Crystal, Symmetry, Case, measured, Theory, Remark, Highest optical phonon frequency at Γ [cm-1]
trigonal Ga₂Al₂P₃As, "P3m1, trigonal", -, -, HSE06, without LO-TO splitting, 454
orthorhombic intermetallic Hf₆Ag₅Au, "Cmm2, orthorhombic", -, -, r2SCAN, without LO-TO splitting, 163
ZrSeTe, P63mc, -, -, rVV10, without LO-TO splitting, 224
orthorhombic In₅PAs₄, "Imm2, orthorhombic", -, -, PET-MAD-S 1.6 (machine-learned potential), without LO-TO splitting, 308
W2AlC, P63/mmc, -1.5% biaxial strain in the (10-10) plane, -, HSE06, without LO-TO splitting, 727
IrSi2, I4/mcm, -, -, PET-OMat-S (machine-learned potential), without LO-TO splitting, 445
Ti2Al2CN, Imm2, -, -, MACE-MPA-0 (machine-learned potential), without LO-TO splitting, 743
trigonal KCdSbCl₆, "P312, trigonal", -, -, PBEsol, without LO-TO splitting, 246
tetragonal vanadium diantimonide (VSb₂), "I4/mcm, tetragonal", -, -, HISS, without LO-TO splitting, 267
cubic intermetallic Pt₂CuLi, "Fm3̄m, cubic", -, -, PET-MAD-S 1.6 (machine-learned potential), without LO-TO splitting, 442
trigonal HgZn₅S₃Se₃, "P3m1, trigonal", -, -, r2SCAN, without LO-TO splitting, 331
trigonal Ba₂TiMnSe₆ (barium titanium manganese selenide), "P3̄m1, trigonal", -, -, r2SCAN, not the ground state; without LO-TO splitting, 301
monoclinic CaC₂N₂Se₂, "C2/c, monoclinic", +3.6% uniaxial strain along [010], -, r2SCAN, without LO-TO splitting, 2071
tetragonal intermetallic HfZrZnIn, "I4/mmm, tetragonal", at 10 GPa, -, PET-MAD-S 1.6 (machine-learned potential), without LO-TO splitting, 235
orthorhombic Sn₃Si₆C, "Imm2, orthorhombic", +1% biaxial strain in the (001) plane, -, r2SCAN, without LO-TO splitting, 478
tetragonal SrCaTi₂N₄ (strontium calcium titanium nitride), "P4mm, tetragonal", -, -, PET-OMAD-S (machine-learned potential), without LO-TO splitting, 809
Cd2ZnTe3, P3m1, -, -, CHGNet 0.3.0 (machine-learned potential), without LO-TO splitting, 133
tetragonal ScAlN₂ (scandium aluminum nitride), "I4₁/amd, tetragonal", at 12 GPa, -, PBEsol, without LO-TO splitting, 670
trigonal ZrTaSnS₆ (zirconium tantalum tin sulfide), "P3m1, trigonal", -, -, HSE06+D3(BJ), without LO-TO splitting, 396
ZrNbMoRu, F-43m, -, -, HSE06, without LO-TO splitting, 229
rhombohedral Sc₂HfN₂ (scandium hafnium nitride), "R3̄m, rhombohedral", -, -, BEEF-vdW, without LO-TO splitting, 497
orthorhombic intermetallic Zr₂NbIr₂, "Immm, orthorhombic", on the lattice of Zr2NbCo2, -, r2SCAN, without LO-TO splitting, 326
monoclinic Mg₆SSe₂Te₃, "Pm, monoclinic", -, -, MACE-MPA-0 (machine-learned potential), without LO-TO splitting, 310
NaAgZnSiTe4, I-4, -, -, PBEsol, without LO-TO splitting, 345
alpha-krypton difluoride, "I4/mmm, tetragonal", at 8 GPa, -, LDA, without LO-TO splitting, 529
SnS2, R-3m, -, "SnS2 (P-3m1): highest zone-centre phonon 339 cm⁻¹ (single crystal, room-temperature far-infrared reflectivity)", PET-MAD-S 1.6+D3(BJ) (machine-learned potential), without LO-TO splitting, 370
SrAg2Te2, P-3m1, -, -, PET-OMAD-S (machine-learned potential), without LO-TO splitting, 131
InAl4N4As, R3m, -, -, PBEsol, without LO-TO splitting, 747
ScGe2SbS5, Cm, -, -, optB88-vdW, without LO-TO splitting, 284
L12 CrPt₃, "Pm3̄m, cubic", +0.75% biaxial strain in the (110) plane, -, r2SCAN, without LO-TO splitting, 209
γ-nitrogen (N), -, at 1 GPa, N2 (Pa-3) at ambient pressure: highest zone-centre phonon 2328 cm⁻¹ (Raman), r²SCAN+D3(BJ), without LO-TO splitting, 2417
rhombohedral H₄SnNI₃, "R3, rhombohedral", -, -, MACE-MPA-0 (machine-learned potential), without LO-TO splitting, 3193